[r²SCAN] SrCaAg4S4 (C2/m): average volume per atom = 21.5 Å³ per atom
[CHGNet 0.3.0 (machine-learned potential)] BaNi2P2 (I4/mmm), at 3 GPa: average volume per atom = 17.8 Å³ per atom
[HSE06+D3(BJ)] Bi2Te3-type In2Te3 (R-3m), +1.5% uniaxial strain along [11-20]: average volume per atom = 29.1 Å³ per atom; vs measured: unstrained In2Te3 (F-43m): volume 35.18 Å³/atom (diffraction)
[SevenNet-0 (machine-learned potential)] Sr2ZnMoO6 (I4/m): average volume per atom = 12.9 Å³ per atom; vs measured: volume 12.46 Å³/atom (diffraction)
[optPBE-vdW] Ni3Sn (P63/mmc): average volume per atom = 13.2 Å³ per atom; vs measured: volume 12.89 Å³/atom (diffraction)
[revTPSS] MgZn3O4 (P-4m2): average volume per atom = 12.0 Å³ per atom
[HSE06] ZrV2C2 (R-3m): average volume per atom = 11.6 Å³ per atom
[PET-MAD-S 1.6 (machine-learned potential)] KAuCl2 (P63/mmc): average volume per atom = 36.8 Å³ per atom
[GGA-PBEsol] ZrRuSi (Pnma): average volume per atom = 15.8 Å³ per atom; vs measured: ZrRuSi (P-62m): volume 15.78 Å³/atom (diffraction)
[PBEsol+D4] AlB4N5 (R3m): average volume per atom = 6.7 Å³ per atom
[WC] indium(II) oxide (I4/mmm), at 4 GPa: average volume per atom = 17.4 Å³ per atom
[HSEsol] BaCaNb2B8 (Immm): average volume per atom = 11.0 Å³ per atom